Calculated properties

α-GeTe (R3m), neutral Ge-on-Te antisite, 32-atom cell
functional: PBEsol
max. atomic spin moment m_s: 0.004 Bohr magnetons

rhombohedral Li₂NbBiO₆ (R3̄, rhombohedral)
functional: PBE
hole effective mass (harmonic mean over directions): 2.230 m0
G_H: 74.20 GPa
Young's modulus (Voigt–Reuss–Hill average): 184.2 GPa
elastic stiffness c11: 217.2 GPa
elastic stiffness c12: 53.14 GPa

CuPt-ordered GaAs₀.₅Sb₀.₅(112̄0) surface, 6.4 Å slab
functional: LDA
ionization potential (IP): 4.9 eV

alpha-BiFeO₃, neutral missing Bi atom, 30-atom cell, μ_i = μ_i(pure element)
functional: r2SCAN
remark: doubtful
energy of formation: 5.1 eV

monoclinic BiSbTe₃ (Cm, monoclinic), two-dimensional (2D) nanosheet, 1L
functional: PBE+D3(BJ)
CBM depth below vacuum: 4.2 eV

In, (110) film, about 13 Å thick, with W for the outermost In
functional: PBEsol
vacuum work function: 5.2 eV

monoclinic Ga₆N₅P (Cm, monoclinic)
functional: r2SCAN+D4
E_f: -0.5 eV per atom

monoclinic NaSbO₂ (C2/c, monoclinic)
functional: r2SCAN
V/N: 15 Å³ per atom

tetragonal Ti₂HfCN₂ (I4/mmm, tetragonal)
functional: PBE
mean density of states in a window of roughly ±0.2 eV centred on E_F: 0.364 states/eV per atom

orthorhombic AuSn₂Sb₂(100) surface (Aea2, orthorhombic), 6.6 Å slab
functional: PBEsol
mean density of states in a window of roughly ±0.2 eV centred on E_F: 0.590 states/eV per atom

orthorhombic Nb₃V(100) surface (Pmma, orthorhombic), 4.8 Å slab
functional: r2SCAN
vacuum work function: 3.6 eV

Co2NiSi6 (Immm), (100) surface, 5.7 Å film
functional: PBE
mean density of states in a window of roughly ±0.2 eV centred on E_F: 0.508 states/eV per atom

tetragonal TiVO₄(100) surface (P4̄2₁m, tetragonal), 6.8 Å slab
functional: vdW-DF-cx
max. atomic spin moment m_s: 1.420 Bohr magnetons

C14 ZrAl₂(101̄0) surface (P6₃/mmc, hexagonal), 4.6 Å slab
functional: PET-OMAD-S (machine-learned potential)
surface energy γ: 1.7 J/m2

Be2CdZnTeSe3 (Cm)
functional: PBEsol
average electron effective mass: 0.16 m0

Ge4SSeTe2 (P21/m)
functional: LDA
calculated energy band gap: 0.3 eV

Fe3W (Fm-3m)
functional: PBEsol
bulk modulus B: 246 GPa

orthorhombic V₂Cl(001) surface (C222, orthorhombic), 5.7 Å slab
functional: LDA
remark: doubtful: it includes the strain energy of another functional's geometry
surface energy γ: 4.3 J/m2

10H-PbI2 (P3m1), sheet, 1 layer
functional: PBE+D3(BJ)
CBM depth below vacuum: 3.7 eV

hexagonal Na₃Sb
functional: PBE
remark: doubtful: it includes the strain energy of another functional's geometry
E_f: -0.4 eV per atom
experimental value: formation enthalpy = -0.5687 eV/atom (298 K)

rhombohedral WS₂, two-dimensional (2D) nanosheet, 1L
functional: LDA
ionization potential (IP): 5.9 eV
experimental value: WS2 (R3m): ionisation energy = 5.74 eV (film, 1 layer)

orthorhombic ordered In₀.₅Ga₀.₅Sb (Pmn2₁, orthorhombic)
functional: PBEsol
V/N: 31 Å³ per atom

orthorhombic ordered In₀.₅Ga₀.₅S (Pmn2₁, orthorhombic), P-for-S substitution (next to 2 Ga and 1 In), substitution level 1/16
functional: r2SCAN
remark: doubtful: it relaxed to a cell whose proportions differ from the given one's by over 8%
ΔE_sub: 2.2 eV

orthorhombic perovskite LaScO₃, Bi-for-La substitution, substitution level 1/8
functional: PBEsol
ΔE_sub: 6.0 eV

HfSnS3Se, sheet
functional: r2SCAN
remark: doubtful
ionization potential (IP): 6.5 eV

monoclinic CoPt₂NiSi₄ (Pm, monoclinic), Al-for-Ni substitution, substitution level 1/4
functional: r2SCAN
mean density of states in a window of roughly ±0.4 eV centred on E_F: 0.265 states/eV per atom

hexagonal Mn₃Pd₃SiGe₂ (P6̄2m, hexagonal)
functional: WC
net spin moment: 1.0 μB per atom

FeB-type TiSi (Pnma), (100) surface, 9.6 Å film
functional: LDA
surface energy γ: 2.8 J/m2

tetragonal ThOSe (P4/nmm, tetragonal), Te-for-Se substitution, substitution level 1/8
functional: LDA
remark: doubtful: it includes the strain energy of another functional's geometry
ΔE_sub: 1.2 eV

trigonal ordered CdS₀.₇₅Se₀.₂₅ (P3m1, trigonal), P-for-Se substitution, 11.1% P-doped
functional: r2SCAN
lattice parameter a: 4.195 Å
cell parameter along the c axis: 13.72 Å
mean dopant-site bond length (CN = 4): 2.496 Å
volume change per atom: -0.344 %

Al2SeS (P-3m1)
functional: PBE+D3(BJ)
E_f: -0.8 eV per atom

monoclinic HfSSe (P2₁/m, monoclinic), two-dimensional (2D) nanosheet, 1L
functional: PBE+D3(BJ)
cleaving energy: 0.4 J/m2